Simulation summary

PET-OMat-S (machine-learned potential) predicts that L10 NiFe (+3% (110) biaxial strain) has an atomic volume of 11.4 A^3/atom. Experimentally, unstrained NiFe (P4/mmm) has a volume of 11.49 Å³/atom (diffraction).
mBJ gives CsTlF2 (P4/mmm) a calculated minimum direct band gap of 4.700 eV.
RPBE predicts that NbN (P63mc) has a DOS within ~0.2 eV of EF of 0.300 states/eV per atom and a mean magnitude of the group velocity on the Fermi surface of 3.147 10⁵ m/s.
PBE+U predicts that Ba2CoSO6 (C2, #5) has a magnetization M of 0.30 μB per atom.
PBE predicts that titanium tantalum niobium nitride (TiTa2Nb2N5) (C2/m, #12) (-0.5% (001) biaxial strain) has a cell length a of 9.824 angstrom, a unit-cell parameter b of 4.331 angstrom, a c-axis lattice parameter of 6.927 angstrom, a crystallographic density Dx of 10.48 g/cm³, a mean nearest-neighbour distance of 2.140 angstrom and a shortest N–X distance (X in the first shell) of 2.103 angstrom.
r2SCAN gives cesium sodium lanthanum chloride (P4/mmm, #123) a ΔEf of -2.42 eV per atom. Experiment gives Cs2NaLaCl6 (ideal cryolite (elpasolite), cubic, Fm-3m) a formation enthalpy of -2391 kJ/mol, or -2.478 eV/atom (single crystal, 298 K, solution calorimetry with thermochemical cycle).
r2SCAN gives cobalt mercury carbide (Co3HgC) (Pm-3m, #221) a calculated band gap of 0.00 eV.
r2SCAN gives titanium tantalum niobium carbide (Ti3Ta2Nb3C4) (P3m1, #156) (+3.6% (0001) biaxial strain, out-of-plane dimension fixed) a DOS within ~0.4 eV of EF of 0.698 states/eV per atom, a strain energy per atom of 52.63 meV per atom and a mean in-plane stress (negative in compression) of 15.85 GPa.
PBE gives phenacite-type germanium(IV) nitride (ε_[1-100] = +0.75%, uniaxial) a calculated minimum direct band gap of 1.529 eV.
LDA (VWN) gives CrB-type YbSi (remark: doubtful: the average over energy may be far from the value at the Fermi level itself, and can even change the other way) a DOS within ~0.2 eV of EF of 2.189 states/eV per atom.
LDA gives chromium aluminum silicide (Cr6AlSi) (Pm-3, #200) a DOS within ~0.2 eV of EF of 0.729 states/eV per atom.
PBEsol predicts that Pb2SeTe (R-3m) has a ΔEf of -0.44 eV per atom.
PBEsol gives intermetallic ScMg (Pm-3m, #221) (with the lattice vectors of ScAg) a mean nearest-neighbour distance of 2.930 angstrom and an average of the 8 shortest interatomic distances from the Mg site of 2.930 angstrom.
PBE gives SnTiO2S (P4/mmm, #123) a ΔEf of -1.67 eV per atom.
PET-OMAD-S (machine-learned potential) gives InGa2SbAs2 (P3m1, #156) (remark: without LO-TO splitting) an ω_max(Γ) of 243 cm-1.
MACE-MPA-0 (machine-learned potential) predicts that sodium ferrite (C2/m, #12) has an atomic volume of 11.3 A^3/atom. In experiments on NaFeO2 (Pna21), the volume is 13.60 Å³/atom (diffraction).